First-principles data

TiRhCoAl (110) (P4mm), d_slab = 6.4 Å by DFT (PBEsol) -> surface energy 1.95 J m⁻²
In3GaAlP5 (R3m) by SevenNet-0 (machine-learned potential) -> heat of formation -0.32 eV per atom
CaMg2Sb2, (0001)-cut slab, thickness ≈ 8 Å, Cd substituted for the outermost Mg by HSE06@PBE -> computed energy gap 1.44 eV
TaNbGa6 (C2/m), neutral Ga vacancy (V_Ga) (next to 8 Ga, 2 Nb and 2 Ta), supercell size: 24 atoms by DFT (PBE) -> density of states within about 0.4 eV of the Fermi energy 0.305 states/eV per atom
In2GaAlAs2P2 (Pmm2) by PET-OMat-S (machine-learned potential) -> mean atomic volume 24.9 Å³/atom
alpha-GeSe, two-dimensional (2D) nanosheet, 2 monolayers by PW91 -> computed lowest direct band-gap energy E_dir 1.016 eV [experiment: GeSe (Pnma): smallest direct gap 1.52 eV (nanostructure, 4 layers, diffuse reflectance)]
Bi2InSbTe6, neutral Te vacancy (V_Te) (site 5 of 6) in a sheet, 20-atom host supercell, chemical potentials taken from the elemental phases by DFT (PBEsol) -> formation energy E_f 0.98 eV
Ru (0001), d_slab = 4.2 Å by WC (remark: doubtful: it includes the strain energy of another functional's geometry) -> surface energy 2.94 J m⁻²